DFT results

At the r²SCAN+D3 level, cubic mercury telluride in F4̄3m, #216 shows a V/N of 34.8 A^3/atom. Measurements on HgTe (F-43m) find a volume of 33.70 Å³/atom (diffraction).
At the PBE+D3 level, delafossite copper gallium oxide shows a V/N of 11.1 A^3/atom. In the lab, CuGaO2 (R-3m) shows a volume of 11.32 Å³/atom (diffraction).